formula, space group, theory, remark, result, expt.
Zn3Hf2O7, Cmc21, an optimally tuned hybrid with spin-orbit coupling, -, computed band gap 5.04 eV, -
SiAs₂Te₄, R-3m, HSE06+D3, -, volume 25.2 Å³ per atom, -
TbPdCu4, P-6m2, r2SCAN, 4f levels left out, computed band gap 0.00 eV, -
YCu₂Ge₂, I4/mmm, PBEsol, -, bulk modulus 114 GPa, -
rutile SnO2, P42/mnm, "an independent-particle absorption spectrum (r²SCAN, shifted to HSE06's gap)", -, computed height of the onset of absorption above the band gap 0.79 eV; birefringence at 589 nm 0.073; refractive index at 589 nm 1.97, "size of the birefringence = 0.096 (cassiterite, at 589 nm, mean value, natural mineral), refractive index = 2.09 (at 589 nm)"
RuAs₄, C222₁, HSE06, -, computed least direct gap 1.29 eV, -
SnGe2O6, C2/c, r2SCAN, -, density 5.00 g/cm³; energy above competing phases 78 meV/atom; cohesive energy 4.88 eV/atom, -
langbeinite-type K₂Mg₂Be₃F₁₂, -, r2SCAN, -, volume 12.6 Å³ per atom, volume = 12.67 Å³/atom (diffraction)